Calculated properties

| Formula | Symmetry | System | Method | Remark | Work function [eV] | expt. |
|---|---|---|---|---|---|---|
| orthorhombic WMoTe4 | Pmn2_1 | 2D sheet, N = 2 layers | LDA | doubtful: the result may have an error that comes from the set-up or the analysis | 4.7 | - |
| CuPbO2 | P4mm | sheet, 1 layer | rev-vdW-DF2 | doubtful | 5.5 | - |
| monoclinic VSnSe4 | P2/m | 2D sheet, N = 2 layers | PBE+D3(BJ) | - | 5.4 | - |
| PdPt3 | Pm-3m | (111) surface, 11.4 Å film | GGA-PBE | - | 5.6 | - |
| orthorhombic SbNbTe4 | Pmn2_1 | 2D sheet, layer count 1 | PBE+D3(BJ) | doubtful | 4.3 | - |
| trigonal Au3AgIn | P3m1 | (11-20) surface plane, film 4.6 angstroms in thickness | r²SCAN | - | 4.7 | - |
| TaNbN2 | - | (10-10) film, about 10 Å thick | LDA | - | 4.5 | - |
| monoclinic HgPb2Sn | Cm | (010) surface plane, film 3.4 angstroms in thickness | r²SCAN | - | 4.0 | - |
| rhombohedral ZnSiAsBi | R3m | (11-20) surface plane, film 6.2 angstroms in thickness | GGA-PBEsol | - | 4.8 | - |
| tetragonal SrAl4 | I4/mmm | (100) surface plane, film 4.4 angstroms in thickness | GGA-PBE | - | 3.3 | SrAl4 (body-centred tetragonal, I4/mmm): work function = 3.05 eV (film, (001) face, UPS secondary electron cutoff) |
| hexagonal Ni2SSe | P-6m2 | (11-20) surface plane, film 3.6 angstroms in thickness | GGA-PBE | - | 4.8 | - |
| cubic Fe3Ge | Pm-3m | (111) surface plane, film 4.2 angstroms in thickness | GGA-PBEsol | - | 4.8 | - |
| orthorhombic TiCoCu2 | Pmmm | (110) surface plane, film 4.3 angstroms in thickness | GGA-PBE | doubtful | 4.5 | - |
| D023 hafnium trialuminide | - | (100) surface plane, film 4.0 angstroms in thickness | r2SCAN+rVV10 | - | 4.1 | - |
| Al2Ru | Fm-3m | (111) surface, 13.3 Å film | GGA-PBE | - | 4.5 | - |
| tetragonal Lu2Pd2In | P4/mbm | (100) surface plane, film 3.8 angstroms in thickness | optB88-vdW | - | 3.1 | - |